Simulation summary

compound  space group  case  method  remark  result  experiment
NaMg$_{2}$AlSe$_{4}$  I$\bar{4}$2m  -  vdW-DF  -  computed direct gap E$_{g}$,dir 2.599 eV  -
NaBeAs  P6$_{3}$/mmc  +1% (10$\bar{1}$0) biaxial strain  PBEsol  -  cell volume per atom 19 Å³/atom  unstrained NaBeAs (P63/mmc): volume = 18.85 Å³/atom (diffraction)
niobium oxydiiodide  C2/m  cell parameters taken from NbOBr$_{2}$  DD-r2SCANH  -  computed energy band gap 1.5 eV  NbOI2 (C2): optical gap = 1.74 eV (nanostructure, 100 nm, optical absorption)
ordered Ta$_{0.25}$Nb$_{0.75}$B  Pm$\bar{3}$m  -  PBEsol  -  cell volume per atom 12 Å³/atom  -
Pb$_{7}$S$_{2}$SeTe$_{4}$  R3m  -  r²SCAN  doubtful  average electron effective mass 0.21 m0  -
ordered Sn$_{0.125}$Ge$_{0.125}$Si$_{0.75}$  I$\bar{4}$  +2.4% biaxial strain in (100), no Poisson relaxation  TASK  -  average electron effective mass 0.27 m0  -
CoCu$_{5}$Ni$_{2}$  I4/mmm  -  SevenNet-l3i5 (machine-learned potential)  -  elastic modulus C$_{44}$ 90.74 GPa; ν$_{H}$ 0.347; aggregate compressional wave velocity V$_{P}$ 5.109 km s⁻¹; polycrystalline shear wave velocity 2.470 km s⁻¹; Θ$_{D}$ (elastic) 367.5 K  -
Fe$_{3}$SnCd$_{2}$  P4/mmm  -  PBEsol  -  cell volume per atom 15 Å³/atom  -
Mn$_{3}$Pd$_{5}$  P4/mmm  spin-polarized, FM  r²SCAN  -  DOS near E$_{F}$ (about ±0.4 eV) 0.366 states/eV per atom; spin polarisation in the vicinity of the Fermi level -21.68 %; largest atomic spin magnetic moment 4.136 μB  Mn3Pd5 (orthorhombic, Cmmm): ordered moment = 4.2 μB (powder, for Mn, one of two inequivalent Mn sites, neutron diffraction)
Ti$_{2}$FeN  R$\bar{3}$m  -  HSE06  -  DOS near E$_{F}$ (about ±0.2 eV) 0.422 states/eV per atom; spin polarisation in the vicinity of the Fermi level 29.73 %; largest atomic spin magnetic moment 2.758 μB  -
ZrPtSe2Te2  P-3m1  -  vdW-DF-cx  -  DOS near E$_{F}$ (about ±0.2 eV) 0.234 states/eV per atom  -
V2SSe3  Pmn21  on the lattice of Sn2SSe3  r2SCAN+rVV10  -  DOS near E$_{F}$ (about ±0.4 eV) 0.631 states/eV per atom; spin polarisation in the vicinity of the Fermi level 50.98 %; largest atomic spin magnetic moment 1.669 μB  -